First-principles data

La2Ti2O7 (P21) by hybrid DFT (HSE06) → lattice constant a 7.737 Å, lattice constant b 5.552 Å, lattice constant c 13.111 Å, cell angle β 98.50 degrees [experiment: a = 7.81, b = 5.55, c = 13.02 Å (X-ray diffraction, on the paper's own axes)]
Rb3Ta2AsS11 (Cc, no. 9) by DFT-PBEsol → volume 25.8 Å³/atom [experiment: volume = 25.67 Å³/atom (100 K, diffraction)]
KSb (P2_1/c, no. 14) by revPBE+D3 → lattice constant a 7.078 Å, lattice constant b 6.909 Å, lattice constant c 13.235 Å, cell angle β 115.39 degrees [experiment: a = 7.156, b = 6.917, c = 13.355 Å (diffraction, on the paper's own axes)]
cubic BaZrO3 (Pm-3m, no. 221), geometry optimized with r2SCAN by DD-r2SCANH with spin-orbit coupling → calculated least direct gap 5.80 eV [experiment: smallest direct gap = 4.86 eV (cubic perovskite, UV-visible transmittance)]
Cr2AlC MAX phase (P6_3/mmc, no. 194) by OFR2 → lattice constant a 2.837 Å, lattice constant c 12.716 Å [experiment: a = 2.86, c = 12.8 Å]
orthorhombic ZnAs, geometry optimized with r2SCAN by G0W0@r2SCAN → calculated least direct gap 1.34 eV
CsSbSe2 (P2_1/c, no. 14) by HSE06+D3 → volume 33.4 Å³/atom [experiment: volume = 35.65 Å³/atom (diffraction)]
geikielite (MgTiO3) (R-3, no. 148) by r2SCANh → formation energy -3.27 eV/atom [experiment: formation enthalpy = -1576.2 kJ/mol, or -3.2672 eV/atom]
chalcopyrite AgAlS2 (I-42d, no. 122) by r2SCAN-L → calculated band gap 2.27 eV [experiment: band gap = 3.13 eV (chalcopyrite)]
B2 RuAl by rev-vdW-DF2 → lattice constant a 2.991 Å [experiment: a = 2.992 Å (diffraction)]
Dy4GaSbS9 (Aea2, no. 41), geometry optimized with r2SCAN by r2SCAN0 (remark: 4f levels left out) → calculated band gap 4.05 eV [experiment: band gap = 2.58 eV (orthorhombic)]
KB6 (Pm-3m, no. 221) by PBE0 → formation energy 0.02 eV/atom